Simulation summary

iron diboride (P6/mmm, #191), uniaxially strained by +2.4% along [0001]
functional: WC
net magnetic moment μ: 0.22 μB/atom

Fe2CoNi (P4/mmm), +0.5% biaxial strain in the (001) plane
functional: DFT-LDA
net magnetic moment μ: 1.17 μB/atom

LiNbO3-type manganese metatitanate
functional: DFT (PBE)
remark: not the ground state
net magnetic moment μ: 1.00 μB/atom

Mg7V (I4/mmm), -2.4% biaxial strain in the (110) plane
functional: LAK
net magnetic moment μ: 0.00 μB/atom

Co1 Fe3 (Cmmm, #65), uniaxially strained by +1.5% along [001]
functional: DFT-LDA
net magnetic moment μ: 2.00 μB/atom
measured: unstrained Fe0.75Co0.25 (alloy, Im-3m): saturation moment per atom 2.45 μB (magnetization)

Co2 Cu2 Ru1 (I4/mmm, #139), at the lattice parameters of RuRh2Co2
functional: r²SCAN+rVV10
net magnetic moment μ: 0.76 μB/atom

Na1 Nd1 O6 Zr2 (Fm-3m, #225), P = 20 GPa
functional: LAK
net magnetic moment μ: 0.30 μB/atom

cobalt monoarsenide (P63mc, #186)
functional: WC
net magnetic moment μ: 0.15 μB/atom

O4 Ti1 V1 (Cmmm, #65), under biaxial strain of -0.5% in the (010) plane
functional: DFT (PBE)
net magnetic moment μ: 0.17 μB/atom

Cr5Tl7O12 (C2/m)
functional: r2SCAN meta-GGA
net magnetic moment μ: 0.62 μB/atom

Heusler Co2MnGa (Fm-3m, #225), uniaxially strained by +0.75% along [110]
functional: DFT (PBE)
net magnetic moment μ: 1.03 μB/atom
measured: unstrained Co2MnGa (L21 full Heusler (Cu2MnAl type), Fm-3m): saturation moment per atom 1.012 μB (magnetometry)

distrontium rhodate (I4/mmm, #139)
functional: LAK
net magnetic moment μ: 0.15 μB/atom

Co1 Hf2 Ni3 Si4 (C222, #21)
functional: DFT (PBEsol)
net magnetic moment μ: 0.08 μB/atom

Ag1 V3 Zn8 (P4/mmm, #123)
functional: DFT-LDA
net magnetic moment μ: 0.09 μB/atom

rhombohedral bismuth iron oxide (R3c, #161), P = 4 GPa
functional: PBEsol+U
net magnetic moment μ: 0.00 μB/atom
measured: BiFeO3 (perovskite): saturation moment per atom 0.01 μB (in a saturating field, 5 K, weak ferromagnetism of canted antiferromagnet, epitaxial film, SQUID magnetometry)

Pt3Fe (Pm-3m), on the lattice of Ni3Fe
functional: DFT (PBEsol)
net magnetic moment μ: 0.83 μB/atom
measured: unstrained Pt3Fe (disordered, Fm-3m): saturation moment per atom 1 μB (disordered by plastic deformation, 24.9 at.% Fe)